Ni$_{7}$Si in Fm$\bar{3}$m, cubic by r²SCAN => mean atomic volume 10.5 Å3/atom
Mg$_{6}$ZnAlSbTe$_{7}$ in Pma2, orthorhombic by r2SCAN+rVV10 => mean atomic volume 32.1 Å3/atom
ytterbium (Yb) in Fm$\bar{3}$m, cubic by r²SCAN => mean atomic volume 34.1 Å3/atom [lab value: Yb (P63/mmc): volume 41.63 Å³/atom (diffraction)]
sodalite-type tetracalcium trialuminate by r²SCAN => mean atomic volume 14.8 Å3/atom [lab value: volume 15.12 Å³/atom (diffraction)]
K$_{4}$IrO$_{5}$ in I4, tetragonal by r²SCAN => mean atomic volume 17.4 Å3/atom
copper(II) nitrate (Cu(NO$_{3}$)$_{2}$) in Cmc2$_{1}$, orthorhombic by r2SCAN+U => mean atomic volume 13.4 Å3/atom [lab value: Cu(NO3)2 (Pmn21): volume 12.92 Å³/atom (diffraction)]
ScSCl in Pmmn, orthorhombic by r2SCAN+rVV10 => mean atomic volume 22.9 Å3/atom
SrCa$_{3}$Ni$_{13}$ in R3m, rhombohedral by r²SCAN => mean atomic volume 15.2 Å3/atom
Nb3Ni4P4S4 in R3m by r²SCAN => mean atomic volume 16.2 Å3/atom
CoNi2 in R-3m by r²SCAN => mean atomic volume 10.6 Å3/atom
SmZrN$_{2}$ in R$\bar{3}$m, rhombohedral by GGA-PBEsol => mean atomic volume 13.5 Å3/atom
ZrO2 in P21/m by r²SCAN => mean atomic volume 11.9 Å3/atom [lab value: ZrO2 (P21/c): volume 11.72 Å³/atom (diffraction)]
YRhAgSi in Cmcm, orthorhombic by GGA-PBEsol => mean atomic volume 18.5 Å3/atom
Sc$_{7}$PbB$_{12}$Bi in P3m1, trigonal by r2SCAN+rVV10 => mean atomic volume 12.4 Å3/atom
CrTiTaO$_{6}$ in Pc, monoclinic by r2SCAN+U => mean atomic volume 10.6 Å3/atom
Zr$_{3}$NiPt$_{2}$In$_{2}$Sb in Imm2, orthorhombic by r²SCAN => mean atomic volume 20.9 Å3/atom
HgBe$_{3}$Te$_{4}$ in I$\bar{4}$2m, tetragonal by r2SCAN+rVV10 => mean atomic volume 25.0 Å3/atom
Ti$_{2}$V$_{10}$W$_{3}$Ag$_{5}$ in P4/nmm, tetragonal by r²SCAN => mean atomic volume 15.1 Å3/atom
LuRh2Pb in Fm-3m by GGA-PBEsol => mean atomic volume 17.8 Å3/atom
K$_{3}$Sr$_{16}$Sm$_{5}$Sb$_{2}$S$_{22}$ in Cm, monoclinic by r2SCAN+rVV10 => mean atomic volume 27.5 Å3/atom
thorium nitride fluoride (ThNF) in Pnma, orthorhombic by optB86b-vdW => mean atomic volume 15.4 Å3/atom
ThP2O7 in R-3 by r²SCAN => mean atomic volume 17.4 Å3/atom
KAgIn$_{2}$S$_{4}$ in Pma2, orthorhombic by r2SCAN+rVV10 => mean atomic volume 28.0 Å3/atom
nickel ditelluride (NiTe$_{2}$) in P6$_{3}$/mmc, hexagonal by r²SCAN => mean atomic volume 24.3 Å3/atom [lab value: NiTe2 (P-3m1): volume 22.94 Å³/atom (diffraction)]
HgGa$_{2}$O$_{4}$ in Fd$\bar{3}$m, cubic by r²SCAN => mean atomic volume 11.8 Å3/atom
MgAl$_{2}$SiN$_{4}$ in Pc, monoclinic by r²SCAN => mean atomic volume 10.5 Å3/atom
ScZrCu$_{2}$As$_{3}$ in R3m, rhombohedral by r²SCAN => mean atomic volume 18.1 Å3/atom
Mn$_{2}$FeOs$_{2}$Ir in Pmma, orthorhombic by r²SCAN => mean atomic volume 13.3 Å3/atom
CaTi$_{36}$Si$_{17}$N$_{18}$ in P$\bar{6}$m2, hexagonal by r²SCAN => mean atomic volume 12.4 Å3/atom
Mn$_{6}$Fe$_{4}$Ge$_{5}$Si in Cm, monoclinic by r²SCAN => mean atomic volume 13.8 Å3/atom
Mn$_{5}$FeCr$_{6}$N$_{12}$ in Cm, monoclinic by r²SCAN => mean atomic volume 9.2 Å3/atom
Y$_{4}$Bi$_{2}$S$_{9}$ in C2/m, monoclinic by HSE06+D3 => mean atomic volume 24.4 Å3/atom